| formula | space group | case | method | remark | V/N [Å^3/atom] | expt. |
|---|---|---|---|---|---|---|
| Cu3Al | P4/mmm, #123 | -4.5% uniaxial strain along [001] | DFT-PBEsol | - | 12 | - |
| manganese(II) telluride (MnTe) | P63/mmc, #194 | - | revPBE | doubtful: it relaxed to a cell whose proportions differ from the given one's by over 8% | 24 | MnTe (Fm-3m): volume 26.73 Å³/atom (diffraction) |
| ordered PtGe0.5Si0.5 | Pmc21, #26 | +0.75% uniaxial strain along [010] | DFT (LDA) | - | 15 | - |
| RuCo2Si6 | P-3m1 | +1.5% uniaxial strain along [0001] | DFT-PBEsol | - | 13 | - |
| ordered Hf0.5Zr0.5O2 | P21/c, #14 | - | MACE-MPA-0+D3(BJ) (machine-learned potential) | - | 13 | - |
| CSi3 | R3m, #160 | - | PET-OMAD-S (machine-learned potential) | - | 15 | - |
| Mn3Co6Zn2Sb | P-3m1, #164 | - | PET-OMat-S (machine-learned potential) | - | 12 | - |
| ordered In0.5Ga0.5N | P-4m2, #115 | - | RPBE | - | 14 | - |
| HfZrTiN3 | P3m1, #156 | - | PET-OMAD-S (machine-learned potential) | - | 11 | - |
| Mg2CdZnO4 | C2/m, #12 | +2% biaxial strain in the (100) plane | DFT (r2SCAN) | - | 11 | - |
| FeAs2S4 | Pnma, #62 | at 3 GPa | DFT-PBEsol | doubtful | 16 | - |
| rock-salt LaN | Fm-3m | - | SevenNet-l3i5 (machine-learned potential) | - | 19 | volume 18.62 Å³/atom (diffraction) |
| zinc-blende cuprous bromide | - | +2% biaxial strain in the (111) plane | DFT-PBE | - | 24 | unstrained CuBr (F-43m): volume 23.09 Å³/atom (diffraction) |
| ordered Mg0.5Zn0.5Se | P3m1, #156 | - | LAK | - | 25 | - |
| MnFe2Ni5 | C222 | - | MEAM (force field) | - | 11 | - |
| rock-salt cesium bromide | Fm-3m, #225 | - | SevenNet-0+D3(BJ) (machine-learned potential) | - | 48 | - |
| cubic scandium mononitride | - | - | DFT-PBE | - | 11 | volume 11.39 Å³/atom (diffraction) |
| yttrium oxychloride (YOCl) | P4/nmm, #129 | - | CHGNet 0.3.0+D3(BJ) (machine-learned potential) | - | 17 | volume 16.75 Å³/atom (diffraction) |
| ScGeSbTe4 | I-4m2, #119 | - | PET-MAD-S 1.6 (machine-learned potential) | - | 31 | - |
| GaAlO3 | R-3, #148 | at 4.5 GPa | DFT-PBEsol | - | 9 | - |
| ordered Ta0.25Nb0.75P | P1, #1 | C2 order | PET-OMat-S (machine-learned potential) | - | 16 | - |
| ordered Ge0.5Si2.5N4 | R-3m, #166 | +1.5% biaxial strain in the (0001) plane | PET-OMat-S+D3(BJ) (machine-learned potential) | - | 9 | - |
| spinel cadmium gallate | Fd-3m, #227 | - | PET-MAD-S 1.6 (machine-learned potential) | - | 11 | - |
| Hf4C3N | R-3m, #166 | - | DFT-PBEsol | - | 12 | - |